- GeSi4C5 (R3m), at p = 1.5 GPa: r²SCAN theoretical band gap 0.00 eV
- LiBS2 (R3m), at 8 GPa: PBE0@PBE theoretical band gap 2.38 eV
- In3GaSe3S, two-dimensional (2D) nanosheet, biaxial in-plane strain ε = +1.5%: r²SCAN theoretical band gap 1.72 eV
- Pb2TiSnO6 (P4mm): HSEsol theoretical band gap 2.24 eV
- W4Se3Te5 (P3m1): HSE06@PBE theoretical band gap 1.05 eV
- hexagonal rhenium diboride (P6_3/mmc), -2% [1-100] uniaxial strain: PBEsol+SOC theoretical band gap 0.00 eV
- InGaNSb (Pmc2_1), -1% [001] uniaxial strain: MS2 theoretical band gap 0.00 eV
- 1T-hafnium(IV) selenide, -0.8% [11-20] uniaxial strain: rSCAN theoretical band gap 0.50 eV; vs measured: unstrained HfSe2 (P-3m1): band gap = 1.1 eV